Simulation summary

gas-phase ligand exchange Pt(MeCp)(CH3)3 + SiH2Cl2 → PtH(MeCp)(CH3)2 + SiHCl2CH3
functional: transition-state theory with Eckart tunneling on PW6B95-D3(BJ)//ωB97X-D3(BJ)
remark: not checked against measurements; part of the path wasn't followed, so the barrier may be higher
log10 of the rate constant in cm³ molecule⁻¹ s⁻¹ (100 °C, high-pressure limit): -37.2
log10 of the rate constant in cm³ molecule⁻¹ s⁻¹ (200 °C, high-pressure limit): -32.7
log10 of the rate constant in cm³ molecule⁻¹ s⁻¹ (300 °C, high-pressure limit): -29.8
log10 of the rate constant in cm³ molecule⁻¹ s⁻¹ (400 °C, high-pressure limit): -27.7

tetragonal Pt3Al [P4/mbm]
functional: r²SCAN
lattice constant a: 5.473 Å
lattice constant c: 7.880 Å
lab value: a = 5.465, c = 7.804 Å (GaPt3 type, powder XRD with LaB6 standard)

metal-insulator-metal stack (amorphous Al2O3, Mo(110) electrodes, O excess of 6.2 atoms/nm²), model's 2 Mo atoms bonded to four Mo and three O in the electrode in a stack
functional: PBEsol on r2SCAN geometries
remark: atoms' shifts narrowly missed their lab check; one small model of the interface; the stack has a lower, rebuilt form
mean initial-state Mo 3d binding-energy shift (relative to the mean line inside the electrode): 0.56 eV
lowest initial-state Mo 3d binding-energy shift (relative to the mean line inside the electrode): 0.56 eV
highest initial-state Mo 3d binding-energy shift (relative to the mean line inside the electrode): 0.57 eV

pristine Cu(111), H2O adsorbed on a full inhibitor layer of 3-hexyne (bound by hexyne → C6H9* + ½ H2; 2.7 per nm²), 1.48 nm² cell
functional: transition-state theory on optB88-vdW//r2SCAN+rVV10
remark: r2SCAN+rVV10 missed its lab check on layers' densities and losses
Arrhenius activation energy of molecular desorption (250 °C): 0.26 eV
log10 of the rate constant of molecular desorption in s⁻¹ (150 °C): 11.4
log10 of the rate constant of molecular desorption in s⁻¹ (250 °C): 12.0
log10 of the rate constant of molecular desorption in s⁻¹ (350 °C): 12.4
log10 of the rate constant of molecular desorption in s⁻¹ (450 °C): 12.7

thermal ALD of RuSi on Ru/Si-terminated CsCl-type RuSi(110) from Ru(Me-amd)2(CO)2, then SiH4, then H2, doses: 10 Pa for 2 s then 100 Pa for 10 s then 100 Pa for 10 s, with 5 s purges, Me-amd: N,N'-dimethylacetamidinate
functional: a mean-field microkinetic model on optB88-vdW//rev-vdW-DF2 (worse than guessing on published processes)
remark: this model missed its lab check; growth from the precursor alone may be false; the model has no sink for the precursor's carbon, so any that stays limits growth; saturation is unsure, as dense layers rebuild the surface; self-limited growth, off the film's composition
net Ru growth per cycle (400 °C): 1.3 atoms/nm²
net Si growth per cycle (400 °C): 2.0 atoms/nm²

F on O's site in amorphous In-Ga oxide (In:Ga = 1:5), at an O site originally bonded to Ga at 1.91 Å, Ga at 2.06 Å, Ga at 2.07 Å, In at 2.33 Å, Fermi level at the conduction band minimum, against ½F2 and ½O2
functional: r²SCAN
remark: a learned potential made the glass; not checked against measurements; one site in one model; in a larger cell the conduction band may take its electrons
formation energy (charge -1): 0.90 eV

HNEt2 adsorbed on bare cubic TaN(100), distorted, coverage 0.65 per nm², intact
functional: r2SCAN+rVV10
remark: the thin slab distorts; the surface is metastable, as it has a lower form
net Bader charge on the adsorbate: 0.01 e
work function change on adsorption: -0.64 eV

wurtzite CoO(0001) with 5.7 bridging OH per nm² (a model of cobalt's native oxide), tricarbonyl(2,3-dimethylbutadiene)ruthenium adsorbed, 1.40 nm² cell
functional: rev-vdW-DF2//r2SCAN+rVV10
remark: not checked against measurements; this method nearly closes the oxide's gap
molecular adsorption energy (negative if bound): -0.50 eV

an isolated pair of neutral F and I atoms, lowest electronic state found, relative to the separate atoms
functional: scalar-relativistic ωB97M-V
remark: not checked against measurements
interaction energy (1.1 Å apart): 43.61 eV
interaction energy (1.2 Å apart): 24.28 eV
interaction energy (1.3 Å apart): 12.59 eV
interaction energy (1.4 Å apart): 5.578 eV
interaction energy (1.5 Å apart): 1.437 eV
interaction energy (1.6 Å apart): -0.936 eV

wurtzite AlN [P63mc], B on Al's site, charge +1, spin 1/2, about Cs symmetry, nucleus: N with 1 B at 1.53 Å and 3 Al at 1.95 to 1.99 Å, 3.18 Å from the atom with the most spin
functional: HSE06
principal ¹⁴N hyperfine value (smallest in size): 0.36 MHz
principal ¹⁴N hyperfine value (middle in size): 0.42 MHz
principal ¹⁴N hyperfine value (largest in size): 3.84 MHz
core-polarization part of the isotropic ¹⁴N hyperfine coupling: -1.02 MHz

perovskite SrTiO3 with 1 Hf for Ti in 4 formula units, (001) film at -2% biaxial strain, space group P4, pseudocubic axes a ≤ b, single domain at 0 K and fixed strain
functional: PBEsol
remark: the same calculation in r2SCAN+rVV10 missed its lab check; for one orientation of the dopants; the cell is polar, so this may be a frozen ferroelectric's response; omits the quantum motion that keeps real SrTiO3 non-polar
mean static permittivity: 97.7
static permittivity normal to the film: 41.2
static permittivity along a: 126
static permittivity along b: 126
static permittivity along c: 41.2

ZrO2:Mn (Pca2₁, 3.12% cation-site substitution, 1.56% of O sites vacant for charge balance), stress-free, one quasi-random Zr31MnO63 cell, uniform polarization reversal with oxygen crossing the cation planes, through Pbcm
functional: r2SCAN+rVV10
remark: not checked against measurements
switching barrier: 125.8 meV per formula unit
energy of the reversed state relative to the start, with the dopants left in place: 0.0 meV per formula unit
spontaneous polarization (half the charge switched along c): 65.2 μC/cm²

clean Ru(0001) surface versus an a-TiO2 surface with 4.1 OH groups per nm², initial uptake of (1,3-cyclohexadiene)(p-cymene)ruthenium with no inhibitor, precursor at 10 Pa
functional: transition-state theory on r2SCAN+rVV10 (no better than guessing on published processes)
remark: this method missed its lab check on sticking probabilities; first steps on ideal surfaces, not a film's selectivity; one patch of a glass that a learned potential made; this approach missed its lab check on selectivity; uptake on Ru(0001) may be too high; uptake on TiO2 may be too low
log10 of the uptake rate on Ru(0001) over that on TiO2 (150 °C): 0.7

4H-SiC [P63mc], Li on Si's site, 4H polytype, quasi-cubic (k) Si site, charge -3, no free-carrier scattering, 1e20 defects/cm³
functional: r2SCAN + T-matrix and Boltzmann transport
remark: this method missed its lab check on dopants that give free carriers
mean phonon-defect scattering rate from the mass change alone (2 THz): 0.039 ns⁻¹
mean phonon-defect scattering rate from the mass change alone (3 THz): 0.19 ns⁻¹
mean phonon-defect scattering rate from the mass change alone (4 THz): 0.58 ns⁻¹
mean phonon-defect scattering rate from the mass change alone (6 THz): 2.7 ns⁻¹
mean phonon-defect scattering rate from the mass change alone (8 THz): 10 ns⁻¹
mean phonon-defect scattering rate from the mass change alone (12 THz): 64 ns⁻¹

monoclinic Ga1 In1 O4 Zn1 [P2/m], point defect Va(O), Ga and Zn ordered in rows, charge 0, on the O site with 2 Ga at 1.88 to 2.15 Å and 2 Zn at 1.97 Å, atom: O with 2 Ga at 1.86 to 1.92 Å and 2 Zn at 2.01 to 2.28 Å, 2.6 Å from the defect
functional: r2SCAN ΔSCF
remark: such values missed their lab check
core-level O 1s binding-energy shift (relative to the same site in the perfect crystal): 0.24 eV
core-level O 1s binding-energy shift (relative to the mean over O's sites in the perfect crystal): 0.51 eV
initial-state part of the O 1s shift (relative to the same site in the perfect crystal): 0.38 eV
final-state (screening) part of the O 1s shift (relative to the same site in the perfect crystal): -0.14 eV

Σ41 (910)[001] symmetric tilt grain boundary in bcc Nb
functional: PBEsol
remark: the same calculation in r2SCAN missed its lab check; may depend on the cell's size
grain boundary energy: 0.742 J/m²

amorphous oxide with a metal composition of In:Ga:Zn = 2:2:1, In atom (with a share of the trapped electrons; neighbours O at 2.30, 2.31, 2.53 and 2.61 Å; nearest metal In at 2.99 Å; 3.05 Å from the defect) at interstitial H (charge -1; as a hydroxyl; nearest metals Ga at 2.4 Å, In at 2.4 Å, Zn at 2.5 Å, Zn at 2.7 Å and In at 3.1 Å)
functional: HSE06 ΔSCF on r2SCAN geometries
remark: not checked against measurements; a learned potential made the glass; metals trap two of the electrons, and in HSE06 such forms are almost never as stable as charge +1; includes a lasting rearrangement of the glass; without the cell's charged background, about 0.2 eV higher per unit of positive charge
core-level In 3d binding-energy shift (relative to its element's mean in the defect-free film): -0.03 eV

antipolar orthorhombic (Pbca) ZrO2 with Si on 12.5% of the cation sites, with the dopants filling adjacent cation planes in turn, normal to the polar phase's a axis, stress-free, Zr28Si4O64 cell
functional: HSE06 on r2SCAN+rVV10 geometries
remark: not checked against measurements
energy relative to the polar Pca21 phase: 54.2 meV per formula unit

SiBCN glass (H atomic fraction 8%, model stoichiometry Si28B24N54C8H10), reaction Si-C + HBr → Si-Br + H-C of one molecule with one Si-C bond, at one 1.89 Å bond picked for a low transition state and as typical, with the attacked Si bonded to 2 N and 2 C, and the leaving C to 1 B and 3 Si at angles of 81°, 103° and 115° to the bond
functional: r2SCAN+rVV10
remark: this method missed its lab check on reaction energies; the glass is a bond-switching model; other bonds change too; this glass's gap and easiest reactions may be those of defects; the molecule splits at another bond first
free energy of reaction (each gas at 1 bar, 25 °C): 0.54 eV
free energy of reaction (each gas at 1 bar, 400 °C): 1.13 eV
free energy of reaction (each gas at 1 bar, 900 °C): 1.89 eV

isolated Ag adatom on Ti(0001)
functional: r2SCAN+rVV10
remark: this method missed its lab check on barriers
hopping diffusion barrier in the easiest direction: 0.040 eV

α-cristobalite SiO2(101) with 4.9 Si-H per nm², etch step (*O)3SiH + HF(g) + NH3(g) → (*O)2SiHF + *OH + NH3(g) (HF breaking the Si-O back bond, with NH3 as the proton's relay), 1.63 nm² cell
functional: RPBE//r2SCAN+rVV10
remark: r2SCAN+rVV10 missed its lab check on barriers; a higher saddle may lie on the way; the saddle covers only a later part of the step
activation barrier (from the adsorbed state): 0.79 eV
transition-state energy (relative to the separated reactants): 0.45 eV

gas-phase ion-pair formation e⁻ + Bi(NMe2) → Bi⁺ + NMe2⁻ + e⁻
functional: CCSD(T)//ωB97X-D3(BJ)
remark: not checked against measurements; a ground state's spin is unsure; an atom's spin-orbit lowering may be too small
thermochemical threshold energy at 0 K: 8.26 eV

tetragonal Hf1 O4 Si1 [I4_1/amd], point defect B(Si), charge 0, spin 1/2, about Cs symmetry, nucleus: O with 1 B at 1.63 Å and 2 Hf at 2.30 to 2.37 Å, with the most spin
functional: r2SCAN on HSE06 geometries
quadrupole coupling eQVzz/h of ¹⁷O: -11.2 MHz
net spin on the atom (in its Voronoi cell): 0.749 electrons

surface-hydroxylated m-HfO2(-111) (2.3 OH_t and 2.3 OH_br per nm²), surface Hf atom (bonded to 6 O and H; 1.9 Å below the adsorbate-free surface's top heavy atom) beside intact adsorbed B2H6, coverage 0.76 per nm²
functional: r2SCAN ΔSCF on r2SCAN+rVV10 geometries
remark: its lab check passed, but had no case like this; its calibration, in a metal, may not carry over; at best metastable, as a reacted form is lower; less sure for a transition metal in a compound
core-level Hf 4f7/2 binding energy (from the vacuum level of the adsorbate-free surface, calibrated to one measured line): 21.51 eV